Computed values

crystal  symmetry  system  functional  remark  result  lab value
Al4NP2As  R3m  -  PET-MAD-S 1.6 (machine-learned potential)  -  elastic constant C44 46.85 GPa  -
NbVLi2O6  Fm-3m  -  WC  doubtful  mean electron effective mass 0.38 electron masses  -
Li2PbNb2O7  I4/mmm  -  DFT (PBE)  -  formation energy -2.36 eV per atom  -
Al2Cu2Rh  R3m  -  DFT (PBEsol)  -  density of states within about 0.2 eV of the Fermi level 0.464 states/eV per atom  -
ordered Cd0.5Hg0.5Br2  -  2D sheet, uniaxial ΔL/L_0 = +0.8% along the in-plane direction orthogonal to a shortest lattice vector  DFT (PBE)  -  energy relative to the unstrained cell 0.094 meV/atom; uniaxial stress, positive in tension 0.121 N/m  -
WNbO5  Amm2  -  PET-OMat-S (machine-learned potential)  -  volume 14.4 Å³ per atom  -
VGe2Sb  R3m  (0001) in-plane biaxial strain of +0.8%  DFT (PBE)  -  theoretical band gap 0.00 eV  -
ZnAg3Mg2  R-3m  -  DFT (PBE)  -  lowest optical phonon at the zone centre (negative if imaginary) -34.33 cm⁻¹  -
CaF2-type cobalt disilicide  -  -  DFT (LDA)  -  bulk modulus 204 GPa  CoSi2 (Fm-3m): bulk modulus = 158 GPa (298 K, 660 A film on Si(100), from fitted C11 and C12, Brillouin scattering)
CuNi3  I4/mmm  +3% uniaxial deformation along [110], cell otherwise fixed  DFT (PBE)  -  mean distance to the nearest neighbour 2.509 Å; shortest distance from Ni to its first shell of neighbours 2.509 Å; longest distance from Ni to its first shell of neighbours 2.584 Å  -
TiSiC2  P63mc  -  DFT (r2SCAN)  doubtful: it includes the strain energy of another functional's geometry  formation energy -0.23 eV per atom  -
Al (aluminium)  -  -  EAM (force field)  -  volume 16.6 Å³ per atom  volume = 16.41 Å³/atom (diffraction)
AlMg  R-3m  under uniaxial strain of -1% in the [1-100] direction  MEAM (force field)  -  energy relative to the unstrained cell 0.348 meV/atom; uniaxial stress, positive in tension -0.565 GPa  -
Ga2NCl  P-6m2  -  HSE03  -  theoretical smallest direct gap 0.912 eV  -
ordered Ta0.5Nb0.5TiSi4  Amm2  -  DFT (LDA)  -  density of states within about 0.4 eV of the Fermi level 0.411 states/eV per atom  -
Sn4S2TeSe  Pm  -  rVV10  without LO-TO splitting  highest zone-center phonon frequency 243 cm⁻¹  -
Zn2Fe5Tb2  R-3m  -  DFT (PBE)  -  lattice constant a 5.184 Å; lattice constant c 36.86 Å  -
ordered Ba0.5Sr0.5TiO3  R3m  -  DFT (LDA)  -  lowest optical phonon at the zone centre (negative if imaginary) 78.97 cm⁻¹  -
NiK2As2  Cmcm  (100) in-plane biaxial strain of +1.2%  PET-OMat-S+D3(BJ) (machine-learned potential)  -  energy relative to the unstrained cell 1.649 meV/atom; mean in-plane stress, positive in tension 0.853 GPa  -
double perovskite strontium zinc tungstate  P2_1/c  -  hybrid DFT (HSE06)  -  theoretical smallest direct gap 4.706 eV  -
BiSb3Se4Te2  Pm  (001) in-plane biaxial strain of +0.8%  PBE+D3(BJ)  -  energy relative to the unstrained cell 0.767 meV/atom; mean in-plane stress, positive in tension 0.634 GPa  -
ordered InP0.4As0.4Sb0.2  I-4m2  -  DFT (PBEsol)  -  lowest optical phonon at the zone centre (negative if imaginary) 33.48 cm⁻¹  -
KSbO3 (potassium metaantimonate)  Pnma  (100) in-plane biaxial strain of -2.4%  DFT (PBEsol)  -  energy relative to the unstrained cell 16.50 meV/atom; mean in-plane stress, positive in tension -8.930 GPa  -
TiPd austenite  -  -  DFT (PBE)  -  density of states within about 0.2 eV of the Fermi level 1.583 states/eV per atom; mean Fermi velocity 3.509 10⁵ m/s  -